Computed values

* LiInTe2 [P3m1, #156], (11-20) face, 9.2 Å slab: HSE06 ionization energy 6.03 eV
* BeGeAs2 [R3m, #160], (11-20) face, 3.8 Å slab: LDA ionization energy 5.46 eV
* Cs2TeI6 [Fm-3m, #225], (111) face, 13.4 Å slab: r²SCAN ionization energy 5.99 eV
* lambda-LaBO3, (010) face, 7.6 Å slab: PBE+D3 ionization energy 6.14 eV
* Bi3SbSe6, sheet: HSE06 (remark: doubtful) ionization energy 6.14 eV
* SnPb2Ge3Se6, sheet: GGA-PBEsol (remark: doubtful) ionization energy 4.78 eV
* Bi2Sb4Te9, sheet: LAK ionization energy 5.11 eV
* Zr2VN3 [P-3m1, #164], (10-10) face, 5.4 Å slab: LDA (remark: doubtful) ionization energy 3.61 eV
* WMoTe4 [Cm], sheet, 2 layers: HSE06 (remark: doubtful) ionization energy 5.04 eV
* B4N3P [Cm, #8], (010) face, 6.8 Å slab: r²SCAN ionization energy 5.87 eV
* WSeTe, sheet: r²SCAN (remark: doubtful) ionization energy 4.76 eV
* cubic InN, (110) face, 7.1 Å slab: HSEsol ionization energy 6.01 eV
* M'-type YTaO4, (010) face, 16.3 Å slab: PW91 ionization energy 7.40 eV
* rhombohedral GeSe, sheet, 1L: HSE06 (remark: doubtful) ionization energy 6.61 eV; vs observed: GeSe (orthorhombic layered, Pnma): ionisation energy = 5.48 eV (XPS)
* layered hexagonal AlN, (10-10) face, 11.5 Å slab: GGA-PBE ionization energy 4.66 eV; vs observed: AlN (P63mc): ionisation energy = 9.5 eV (air-exposed epitaxial film, unchanged after sputter and anneal, synchrotron ARUPS)
* TiWO5 [Pmn21], (100) surface, 7.6 Å film: revPBE ionization energy 6.59 eV
* Bi2Te3, sheet: HSEsol ionization energy 5.87 eV
* ordered Ga0.5Al0.5N [P3m1, #156], (11-20) face, 9.5 Å slab: r²SCAN ionization energy 5.98 eV
* 1T-PtSSe, sheet, 2-layer: LDA (remark: doubtful) ionization energy 5.86 eV
* In2GaAlO6 [R-3, #148], (11-20) face, 10.5 Å slab: HSE06@PBE ionization energy 7.88 eV
* Al2BAs3 [P3m1], (11-20) surface, 3.8 Å film: HSE06@PBE ionization energy 5.86 eV
* rhombohedral Bi2Se3, sheet, 2-layer: LDA ionization energy 5.91 eV
* ordered Cd0.5Hg0.5S [P3m1, #156], (11-20) face, 8.3 Å slab: rev-vdW-DF2 ionization energy 6.11 eV
* GaN, (10-10) film, about 11 Å thick: r²SCAN+D3(BJ) ionization energy 5.90 eV